Q: What does r2SCAN+rVV10 give for Hg3Cd4Se4S3 in I-4m2?
A: The volume is 27 Å^3/atom.

Task: estimate the HSE06 result for Al2TeO6 in P-31m.
Answer: volume 9 Å^3/atom

Q: What does r2SCAN give for CeSc2In9B12O36 in P312?
A: The volume is 11 Å^3/atom.

Q: What does r2SCAN give for CuTa2O6 in P1?
A: The volume is 12 Å^3/atom.

Task: estimate the r2SCAN result for enargite-type Cu3SbS4.
Answer: volume 19 Å^3/atom
Experimentally, Cu3SbS4 (I-42m) has a volume of 19.55 Å³/atom (diffraction).

Task: estimate the r2SCAN result for Hf5Tl2N4 in R-3m.
Answer: volume 15 Å^3/atom

Q: What does r2SCAN+rVV10 give for BaSiP2 in I4/mcm?
A: The volume is 23 Å^3/atom.

Task: estimate the r2SCAN+U result for WMoO6 in Pmn21.
Answer: volume 13 Å^3/atom

Task: estimate the r2SCAN result for ThB2O5 in P3_121.
Answer: volume 10 Å^3/atom
Experimentally, ThB2O5 (C2/c) has a volume of 12.59 Å³/atom (diffraction).

Task: estimate the r2SCAN result for magnesium metavanadate in C2/c.
Answer: volume 13 Å^3/atom
In the lab, MgV2O6 (C2/m) shows a volume of 11.28 Å³/atom (diffraction).

Task: estimate the HSE06 result for CuLi3S2 in P4_2/mcm.
Answer: volume 16 Å^3/atom

Task: estimate the r2SCAN result for Zn9Au3Pt10 in C2/m.
Answer: volume 15 Å^3/atom